Calculated properties

According to DFT-PBE, a (0001)-oriented hexagonal K<sub>3</sub>P surface [No. 194] (5.1 Å film) has a CBM depth below vacuum of 1.83 eV.
According to HSE06@PBE, an ultrathin sheet of orthorhombic Ge<sub>2</sub>PBr [No. 31] (1 layer) has a CBM depth below vacuum of 4.00 eV.
According to DFT-PBEsol, a (110)-oriented orthorhombic KNaLi<sub>2</sub>Te<sub>2</sub> surface [No. 51] (9.3 Å film) has a CBM depth below vacuum of 2.22 eV.
At the DFT-HSE06 level, the (001) surface of MgTaNbO6 [P-421m] (9.2 Å film) shows a CBM depth below vacuum of 5.46 eV.
According to PW91, a (100)-oriented tetragonal BPS<sub>4</sub> surface [No. 82] (10.6 Å film) has a CBM depth below vacuum of 3.44 eV.
Measurements on HfO2 (phase not stated) find an electron affinity of 2.7 eV. According to HSE06@PBE, a (010)-oriented m-HfO<sub>2</sub> surface (10.4 Å film) has a CBM depth below vacuum of 1.58 eV.
According to DFT-HSE06, a (110)-oriented cubic CaH<sub>2</sub> surface [No. 225] (11.4 Å film) has a CBM depth below vacuum of 1.69 eV.
Measurements on the (110) surface of GaP (F-43m) find an electron affinity of 3.74 eV ((110) face, photoemission ionisation energy less the band gap). At the LAK level, a (110)-oriented 3C-GaP surface (9.6 Å film) shows a CBM depth below vacuum of 4.15 eV.
In the lab, PbSe (Fm-3m) shows an electron affinity of 4.2 eV. At the DFT-HSE06 level, a (110)-oriented rock-salt PbSe surface [No. 225] (4.4 Å film) shows a CBM depth below vacuum of 3.03 eV.
At the DFT-PBEsol level, a (100)-oriented orthorhombic FeAlF<sub>5</sub> surface [No. 71] (3.6 Å film) shows a CBM depth below vacuum of 4.74 eV.
According to LAK, a (100)-oriented tetragonal HfTiO<sub>4</sub> surface [No. 113] (9.5 Å film) has a CBM depth below vacuum of 4.59 eV.
According to DFT-PBEsol, an ultrathin sheet of W<sub>2</sub>MoS<sub>5</sub>Se (remark: doubtful) has a CBM depth below vacuum of 4.15 eV.
According to DFT-PBE, a (001)-oriented monoclinic PtPdSe<sub>2</sub>S<sub>2</sub> surface [No. 14] (5.6 Å film) has a CBM depth below vacuum of 4.45 eV.
At the PBE+D3(BJ) level, an ultrathin sheet of monoclinic W<sub>2</sub>S<sub>3</sub>Se [No. 8] (2 layers) (remark: doubtful) shows a CBM depth below vacuum of 3.50 eV.
According to DFT-PBEsol, the (001) surface of karrooite (MgTi2O5) [Cmcm] (5.0 Å film) has a CBM depth below vacuum of 3.23 eV.
At the DFT-PBEsol level, a (11-20)-oriented trigonal MgCd<sub>2</sub>ZnS<sub>4</sub> surface [No. 156] (10.0 Å film) shows a CBM depth below vacuum of 3.95 eV.